Task: estimate the DFT-PBEsol result for AgBi2CuO4 [P-6m2].
Answer: hole conductivity effective mass (directional harmonic mean) 1.588 m_e, G_VRH 18.25 GPa, polycrystalline Young's modulus (Hill) 51.70 GPa, stiffness matrix element C11 130.2 GPa and stiffness matrix element C12 67.70 GPa

Q: What does DFT (LDA) give for Ge3PdRu5 [Amm2]?
A: The cell volume per atom is 13.9 A^3/atom.

Q: What does DFT-HSE06 give for CuN2Zr [P3m1]?
A: The Debye temperature (elastic) is 382.6 K.

Q: What does DFT-r2SCAN give for Ga3InPSb3 [Amm2] (remark: doubtful: the gap is so narrow that the bands may be inverted)?
A: The electron band mass is 0.03 m_e.

Task: estimate the DFT-r2SCAN result for C5CrMo2Zr2 [R3m] (+2% uniaxial deformation along [0001], cell otherwise fixed).
Answer: mean nearest-neighbour distance 2.215 Å, smallest first-neighbour distance of carbon 2.160 Å and maximum first-shell bond length around carbon 2.327 Å

Task: estimate the DFT-PBEsol result for Ba4O8SbY [Cmmm].
Answer: cell volume per atom 16.7 A^3/atom

Q: What does SevenNet-l3i5 (machine-learned potential) give for InB5AsSb5 [P3m1] (remark: without LO-TO splitting)?
A: The highest Γ-point phonon frequency is 631 cm⁻¹.

Q: What does OFR2 give for BiNiO3 (bismuth nickelate) [Pm-3m]?
A: The density of states N(E) averaged over approximately E_F ± 0.2 eV is 0.252 states/eV per atom and the ΔE relative to R-3c is 80.76 meV atom⁻¹.

Q: What does r²SCAN+D3(BJ) give for OsCl4 (osmium tetrachloride) [Cmmm]?
A: The cell volume per atom is 23.5 A^3/atom.

Task: estimate the DFT-r2SCAN result for pyrochlore lead metastannate (under 2 GPa pressure).
Answer: cell volume per atom 14.8 A^3/atom
As measured, PbSnO3 (Fd-3m) at ambient pressure has a volume of 15.39 Å³/atom (diffraction).

Task: estimate the DFT-PBEsol result for CuTi3 [Pm-3m].
Answer: cell volume per atom 15.1 A^3/atom
Experiment gives CuTi3 (P4/mmm) a volume of 15.53 Å³/atom (diffraction).

Task: estimate the AM05 result for Ga2In2SeTe5 [P1].
Answer: hole conductivity effective mass (directional harmonic mean) 0.207 m_e

Task: estimate the DFT-r2SCAN result for Ge2Si7Sn3 [Cm] (uniaxially strained by +1.2% along [001]).
Answer: calculated E_gap 0.00 eV

Task: estimate the DFT-HSE06 result for TaTi5 [P-62m] (uniaxially strained by +2.4% along [0001]).
Answer: calculated E_gap 0.00 eV

Task: estimate the mBEEF result for Cr3Ir [Pm-3n] (+3% biaxial strain in the (001) plane, other dimensions held).
Answer: calculated E_gap 0.00 eV
When unstrained Cr3Ir (Pm-3n) is measured, the band gap is 0 eV (a metal, no gap).

Q: What does DFT-PBEsol give for LuS4Te2Y3 [P1] (Cm ordering)?
A: The cell volume per atom is 28.7 A^3/atom.

Task: estimate the BEEF-vdW result for O7PbPr2Sc2 [I4/mmm].
Answer: net magnetization 0.33 μB/atom

Task: estimate the DFT-r2SCAN result for HfLiNbO6Sr [F-43m].
Answer: formation energy from the elements -3.20 eV per atom

Q: What does HISS give for NpSn3 [P4/mmm] ((100) in-plane biaxial strain of +1.5%, no out-of-plane cell relaxation)?
A: The calculated E_gap is 0.00 eV.
In the lab, unstrained NpSn3 (phase not stated) shows a band gap of 0 eV (metallic, no gap).

Task: estimate the PET-MAD-S 1.6 (machine-learned potential) result for Rh2Ta [Cmmm] ((100) plane strained biaxially by +0.75%).
Answer: elastic strain energy 1.521 meV atom⁻¹ and average in-plane stress (tensile positive) 2.260 GPa

Q: What does MS2 give for CoLaPb2 [Cmcm]?
A: The density of states N(E) averaged over approximately E_F ± 0.2 eV is 0.607 states/eV per atom.

Task: estimate the HSE12 result for Mn3PdPt2 [P3m1] (remark: not the ground state).
Answer: cell volume per atom 16.2 A^3/atom

Task: estimate the optPBE-vdW result for C6H3F5O3Se [P-1] (under 1.5 GPa pressure).
Answer: calculated direct band gap 3.293 eV

Task: estimate the PET-OMat-S (machine-learned potential) result for InAu2Sb [P21/m].
Answer: formation energy from the elements -0.13 eV per atom

Task: estimate the r²SCAN+D3(BJ) result for Br6Ca2Pb [P-31m].
Answer: calculated direct band gap 4.092 eV

Task: estimate the SevenNet-l3i5 (machine-learned potential) result for Ba2OPb2Sb2 [I4/mmm] (remark: without LO-TO splitting).
Answer: highest Γ-point phonon frequency 159 cm⁻¹

Q: What does DFT-r2SCAN give for ordered Ta0.5Nb0.5Ir3 [P-6m2] ((0001) plane strained biaxially by +1.5%)?
A: The unit-cell edge length a is 5.633 Å, the cell length c is 4.426 Å, the volumetric mass density is 19.49 g/cm³, the mean nearest-neighbour distance is 2.739 Å, the smallest first-neighbour distance of iridium is 2.732 Å and the maximum first-shell bond length around iridium is 2.862 Å.

Q: What does DFT-r2SCAN give for AlGaN2Sn6 [Amm2]?
A: The formation energy from the elements is 0.44 eV per atom.

Q: What does GAM give for C12H4F4Cl2Se2 [P-1] (uniaxially strained by -0.5% along [010])?
A: The calculated E_gap is 1.65 eV.

Task: estimate the MACE-MPA-0 (machine-learned potential) result for Sn3Bi2Se3Te3 [C2/m] (+3% biaxial strain in the (010) plane).
Answer: cell volume per atom 33.3 A^3/atom

Q: What does DFT-PBEsol give for MgN5Zr4 [I4/m]?
A: The density of states N(E) averaged over approximately E_F ± 0.2 eV is 0.224 states/eV per atom.

Task: estimate the r²SCAN+D3(BJ) result for GdH2I4La [C2/m].
Answer: largest single-site spin moment (m_max) 6.955 Bohr magnetons